CrCu$_{3}$ intermetallic (space group No. 221) was studied in HSE06 (remark: not the ground state), where its theoretical electronic band gap equals 0.00 eV. C$_{2}$HgN$_{2}$O$_{2}$ (space group No. 64) was studied in rev-vdW-DF2, where its theoretical electronic band gap equals 3.56 eV. When it is measured, the optical gap is 4.4 eV (optical measurement). Sn$_{2}$MgO$_{3}$ (tin magnesium oxide) (space group No. 31) (ε$_{biax}$ = +2% in the (001) plane) was studied in r2SCANh, where its theoretical electronic band gap equals 2.23 eV. In2Ga2AlSb5 (space group C2221) (-0.5% biaxial strain in the (001) plane) was studied in SCAN0, where its theoretical electronic band gap equals 1.20 eV. Within r2SCAN, Au$_{2}$CoSn intermetallic (space group No. 216) is found to have a theoretical electronic band gap of 0.00 eV. Within HSE06, karrooite (MgTi$_{2}$O$_{5}$) (ε$_{biax}$ = -1.6% in the (010) plane) is found to have a theoretical electronic band gap of 4.45 eV. In experiments on unstrained MgTi2O5 (pseudobrookite, Cmcm), the band gap is 3.4 eV. Within LDA, Ag$_{3}$ZrF$_{7}$ (silver zirconium fluoride) (space group No. 160) is found to have a theoretical electronic band gap of 1.26 eV. Ge$_{2}$H$_{12}$B$_{2}$N$_{2}$ (space group No. 14) (at 4 GPa) was studied in r2SCAN+rVV10, where its theoretical electronic band gap equals 3.68 eV. Within sX-LDA, GaAl5P5As (space group P3m1) (-3.6% biaxial strain in the (0001) plane, other dimensions held) is found to have a theoretical electronic band gap of 1.21 eV. HfSn$_{2}$S$_{4}$Se$_{2}$ (space group No. 12) was studied in HSEsol, where its theoretical electronic band gap equals 1.18 eV. AlAsO$_{4}$ (space group No. 20) ((001) plane strained biaxially by -3%, remaining dimensions unchanged) was studied in HSEsol, where its theoretical electronic band gap equals 6.16 eV. Within r2SCAN, Ni4Cu5Sn3 (space group P3m1) is found to have a theoretical electronic band gap of 0.00 eV. Within HSEsol, Sc2C (space group P-3m1) (-0.75% biaxial strain in the (0001) plane) is found to have a theoretical electronic band gap of 0.00 eV. ordered W$_{0.75}$Mo$_{0.25}$O$_{3}$ (space group No. 107) (ε_[100] = -1.2%, uniaxial) was studied in HSE06, where its theoretical electronic band gap equals 1.48 eV. MgZr$_{2}$Mo intermetallic (space group No. 123) (ε = +2.25% along [001], all other strain components zero) was studied in r2SCAN, where its theoretical electronic band gap equals 0.00 eV. Within PBEsol, V$_{7}$Mn intermetallic (space group No. 139) is found to have a theoretical electronic band gap of 0.00 eV.